Calculated properties

Calculations on cubic MgIrRhAl (F-43m) (+2% biaxial strain in the (001) plane) with optB88-vdW yield a density of states within about 0.2 eV of the Fermi level of 0.285 states/eV per atom, a mean Fermi velocity of 8.806 10⁵ m/s, an energy relative to the unstrained cell of 10.82 meV/atom and a mean in-plane stress, positive in tension of 5.824 GPa.

Calculations on orthorhombic InS (Pnnm) (+1.5% uniaxial strain along [100]) with DFT (r2SCAN) yield a hole mass (harmonic mean over directions) of 0.603 m_e, an energy relative to the unstrained cell of 0.150 meV/atom and a uniaxial stress, positive in tension of 0.166 GPa.

Calculations on monoclinic Y<sub>2</sub>ZnSnO<sub>6</sub> (C2/m) with hybrid DFT (HSE06) yield a theoretical smallest direct gap of 4.471 eV and a hole mass (harmonic mean over directions) of 0.930 m_e.

Calculations on LiMnSbO (Pmma) (on the lattice of LiMnAsO) with PBEsol+DMFT yield a largest lasting moment of a d shell in the paramagnet of 3.457 μB and a largest instantaneous moment of a d shell of 3.655 μB.

With GW (G₀W₀@HSE06), we obtain for tetragonal LaSF (P4/nmm) a theoretical smallest direct gap of 3.025 eV and a median energy of the optical transitions of 8.215 eV. In experiments on it, the optical gap is 3.0 eV (tetragonal, PbFCl type, diffuse reflectance).

With optB88-vdW, we obtain for tetragonal PtRhNiAl<sub>3</sub> (P4mm) (remark: doubtful: it includes the strain energy of another functional's geometry) an energy relative to the I4/mmm order of 12.15 meV/atom.

Calculations on beta-As2Te3 (R-3m) (+0.75% biaxial strain in the (0001) plane) with r2SCAN+D3(BJ) yield a volume of 28.1 Å³/atom. In experiments on unstrained As2Te3 (C2/m), the volume is 28.47 Å³/atom (diffraction).

Calculations on Fe3Co4Pt3 (P3m1) with hybrid DFT (HSE06) yield a net magnetic moment of 1.81 μB/atom.

With MACE-MPA-0+D3(BJ) (machine-learned potential), we obtain for tetragonal Hg<sub>2</sub>Zn<sub>5</sub>S<sub>7</sub> (I-4m2) (remark: without LO-TO splitting) a highest zone-center phonon frequency of 313 cm-1.

With hybrid DFT (HSE06), we obtain for HfZr2SiC4 (P3m1) (at 5 GPa) a lattice constant a of 3.417 Å, a lattice constant c of 11.30 Å, a density of 6.353 g/cm³, a mean distance to the nearest neighbour of 2.050 Å, a shortest distance from Hf to its first shell of neighbours of 2.109 Å and a longest distance from Hf to its first shell of neighbours of 2.179 Å.

With hybrid DFT (HSE06), we obtain for tetragonal FeGa<sub>3</sub> (P4<sub>2</sub>/mnm) a theoretical band gap of 0.96 eV.

Calculations on KPdAu3C6N6 (P312) with vdW-DF3-opt2 yield a theoretical band gap of 0.00 eV.